Crystal  Space group  System  Theory  Remark  Result  measured
orthorhombic Al2SeS  Pmn2_1, No. 31  -  DFT (PBEsol)  -  transverse speed of sound in a polycrystal 2.278 km/s; elastic Debye temperature 261.8 K  -
tetragonal FeF2  P4_2/mnm, No. 136  -  SevenNet-l3i5 (machine-learned potential)  -  shear modulus (Hill average) 24.48 GPa; Young's modulus (Hill average) 68.04 GPa; Poisson's ratio (Hill average) 0.390; longitudinal speed of sound in a polycrystal 5.778 km/s; transverse speed of sound in a polycrystal 2.455 km/s; elastic Debye temperature 353.3 K  Debye temperature = 298 K
antifluorite Mg2Ge  Fm-3m  -  r2SCAN meta-GGA  -  bulk modulus 56 GPa  bulk modulus = 54.6 GPa (single crystal, from measured single-crystal elastic constants)
cubic ZrNi3  Pm-3m, No. 221  on the lattice of TiNi3  DFT (PBEsol)  -  bulk modulus 306 GPa  -
orthorhombic Cu3TaAs2I2  Cmm2, No. 35  +0.75% biaxial strain in the (010) plane  DFT (PBEsol)  -  strain normal to the (010) plane -0.557 %  -
WMoS4  -  nanosheet, +1.5% biaxial strain in its plane  PET-OMat-S (machine-learned potential)  without LO-TO splitting  highest zone-center phonon frequency 440 cm⁻¹  -
orthorhombic BiSbS2I2  Pmn2_1, No. 31  +1.5% uniaxial strain along [100], other dimensions held  PBE+D3(BJ)  -  energy relative to the unstrained cell 1.228 meV/atom; uniaxial stress, positive in tension 0.882 GPa  -
elpasolite (K2NaAlF6)  -  -2.25% biaxial strain in the (111) plane  DFT (PBEsol)  without LO-TO splitting  highest zone-center phonon frequency 592 cm⁻¹  unstrained K2NaAlF6 (Fm-3m): highest zone-centre phonon = 590 cm⁻¹ (infrared band)